Computed values

When monoclinic ordered Cd0.125Hg0.375Mg0.5S0.25Se0.75 [Cm, No. 8] (ε = +2% along [010], all other strain components zero) is calculated with PBEsol+D3(BJ), the hole mass (harmonic mean over directions) is 0.231 m_e.

When scheelite-type PbWO4 [I41/a, No. 88] (ε = +1% along [001], all other strain components zero) is calculated with HSEsol, the theoretical smallest direct gap is 4.595 eV. Measurements on unstrained PbWO4 (scheelite, I41/a) find a band gap of 3.9 eV.

When Mo10Si6C [P-31m] is calculated with PBEsol, the formation energy is -0.41 eV per atom.

When monoclinic intermetallic Ni2AgCu5 [C2/m, No. 12] (ε = +3% along [001], all other strain components zero) is calculated with PBEsol, the density of states within about 0.2 eV of the Fermi level is 0.573 states/eV per atom, the largest spin moment on one atom is 0.040 μB, the energy relative to the unstrained cell is 8.500 meV/atom and the uniaxial stress, positive in tension is 7.412 GPa.

We ran PBEsol on PbVO3 [P21/m] (spins alternating (010) planes) and found that its volume is 14.7 Å³ per atom. When PbVO3 (P4mm) is measured, the volume is 13.53 Å³/atom (300 K, diffraction).

When monoclinic C6F4Br2 [P21/c, No. 14] is calculated with r2SCAN+D3(BJ), the formation energy is -0.65 eV per atom.

We ran GAM on β-Mn2V2O7 (-2.4% isotropic strain within the (001) plane) (remark: without LO-TO splitting) and found that its highest zone-center phonon frequency is 837 cm⁻¹.

When tetragonal intermetallic WPd2Pt [I4/mmm, No. 139] (+3% isotropic strain within the (001) plane) is calculated with EAM (force field), the volume is 15.9 Å³ per atom.

When monoclinic ordered CsPbI0.75Cl2.25 [Pm, No. 6] (+1% isotropic strain within the (100) plane) is calculated with r2SCAN, the longest distance from Pb to its first shell of neighbours is 3.453 Å and the strain normal to the (100) plane is -1.056 %.

When triclinic C16H8N2 [P-1, No. 2] (pressure: 1.5 GPa) is calculated with rVV10, the volume is 9.3 Å³ per atom. When C16H8N2 (P-1) at ambient pressure is measured, the volume is 10.38 Å³/atom (103 K, diffraction).

When monoclinic C18H19Br2FeN6O3S2 [Cc, No. 9] is calculated with rVV10, the lowest optical phonon at the zone centre (negative if imaginary) is 17.18 cm⁻¹.

We ran PBEsol on NbPtIn [P-62m] and found that its density is 12.83 g/cm³, its mean distance to the nearest neighbour is 2.785 Å, its lattice constant a is 7.793 Å, its lattice constant c is 2.973 Å and its mean distance from the Nb site to its 11 nearest neighbours is 2.948 Å.

When AgCuBi [I4/mmm] is calculated with PBEsol+D3(BJ), the theoretical band gap is 0.00 eV.

When tetragonal C2HgN2 [I-42d, No. 122] is calculated with HSE06+D3, the mean electron effective mass is 1.34 electron masses.

We ran SG4 on tetragonal Zn4O3S [I-42m, No. 121] and found that its elastic constant C33 is 137.8 GPa, its elastic constant C44 is 53.33 GPa, its Poisson's ratio (Hill average) is 0.368, its longitudinal speed of sound in a polycrystal is 5.638 km/s, its transverse speed of sound in a polycrystal is 2.573 km/s and its elastic Debye temperature is 363.3 K.

We ran r2SCAN on rhombohedral AsIn2AlO6 [R3, No. 146] and found that its mean electron effective mass is 1.37 electron masses.

We ran SevenNet-0 (machine-learned potential) on V4NiGaC2 [P-6m2] and found that its formation energy is -0.43 eV per atom.

We ran r2SCAN on orthorhombic intermetallic Sc6Ru3Pd2 [Immm, No. 71] and found that its lattice constant a is 4.574 Å, its lattice constant b is 6.350 Å, its lattice constant c is 13.65 Å, its density is 6.584 g/cm³ and its mean distance to the nearest neighbour is 2.766 Å.

When rhombohedral CdIn4P4S [R3m, No. 160] is calculated with PET-OMat-S (machine-learned potential), the lowest optical phonon at the zone centre (negative if imaginary) is 36.39 cm⁻¹.

We ran HSE06 on tetragonal intermetallic Pt5Ni2 [I4/mmm, No. 139] (remark: doubtful: the cells may be in different spin or electronic states, so their differences needn't come from the stated change) and found that its volume is 14.2 Å³ per atom.

We ran MACE-MPA-0 (machine-learned potential) on monoclinic Sb2SO5 [Cm, No. 8] (pressure: 5 GPa) and found that its volume is 14.2 Å³ per atom.

When tetragonal intermetallic Sc5Co4In [P4/mmm, No. 123] is calculated with r2SCAN, the volume is 17.0 Å³ per atom.

When orthorhombic intermetallic TiNbMo5 [Fmm2, No. 42] is calculated with r2SCAN, the volume is 16.1 Å³ per atom.

We ran optPBE-vdW on Rb2MnBr4 [Fmmm] (-1% uniaxial strain along [001]) and found that its theoretical band gap is 2.06 eV.

When Co9CuSn2 [P-3m1] is calculated with PBEsol, the density is 9.607 g/cm³, the mean distance to the nearest neighbour is 2.409 Å, the lattice constant a is 4.060 Å, the lattice constant c is 10.07 Å and the mean distance from the Cu site to its 14 nearest neighbours is 2.600 Å.

When FeB-type TiSi [Pnma] (+1.5% shear strain between [010] and [001]) is calculated with r2SCAN, the theoretical band gap is 0.00 eV. In the lab, unstrained TiSi (Pnma) shows a band gap of 0 eV (metallic, no gap).

We ran HSE06 on orthorhombic iron aluminum silicide (FeAlSi2) [Cmcm, No. 63] and found that its theoretical band gap is 0.00 eV.

When tetragonal strontium lutetium iron oxide (SrLuFe2O5) [P4/mmm, No. 123] is calculated with WC (remark: doubtful: it includes the strain energy of another functional's geometry), the formation energy is -2.20 eV per atom.

We ran rev-vdW-DF2 on CrFCl2 [Immm] (+2% biaxial strain in the (001) plane, other dimensions held) and found that its hole mass (harmonic mean over directions) is 3.490 m_e, its largest spin moment on one atom is 2.840 μB, its energy relative to the unstrained cell is 7.014 meV/atom and its mean in-plane stress, positive in tension is 3.249 GPa.

When orthorhombic MgNiAg4Si2S8 [Amm2, No. 38] is calculated with r2SCAN, the formation energy is -0.60 eV per atom.

We ran PBEsol on α-NiMoO4 (+2.4% isotropic strain within the (100) plane) and found that its net magnetic moment is 0.33 μB per atom.

When orthorhombic lanthanum palladium silicide (LaPdSi2) [Cmcm, No. 63] is calculated with HSE12+SOC, the volume is 19.4 Å³ per atom.